With DFT-LDA, we obtain for tetragonal Cd1 Mn2 O4 (I41/a, tetragonal) (remark: not the ground state) a largest local magnetic moment (spin contribution) of 3.876 μB.

With DFT (PBE), we obtain for B31 NiSi ((001) biaxial strain, ε = +1%) a maximum distance from Si to its first-shell neighbors of 2.705 angstrom and a lattice strain perpendicular to the (001) planes of -1.091 %.

With DFT (PBEsol), we obtain for monoclinic ordered Ge0.5Si2.5N4 (Pm, monoclinic) ((001) biaxial strain, ε = -1%) (remark: doubtful) an energy relative to the unstrained structure of 3.080 meV per atom.

With WC, we obtain for orthorhombic Al1 B2 Fe2 (Cmmm, orthorhombic) an average DOS within approximately ±0.2 eV of the Fermi level of 0.434 states/eV per atom, a DOS spin polarization near EF of -8.15 % and a largest local magnetic moment (spin contribution) of 1.283 μB. Experiment gives it an ordered moment of 1.22 μB (for Fe, 5 K, SQUID saturation magnetization per Fe atom).